Simulation summary

r²SCAN gives CaLa5Sn2 [I4/mmm] a volume of 32.1 Å³ per atom.
HSE06 predicts that BaAlGeH [P3m1] has a volume of 21.4 Å³ per atom. In experiments on it, the volume is 21.32 Å³/atom (300 K, diffraction).
PBEsol predicts that Li2GeWO6 [R3] has a volume of 9.5 Å³ per atom.
r²SCAN predicts that LiBeB4N5 [Cmcm] has a volume of 9.3 Å³ per atom.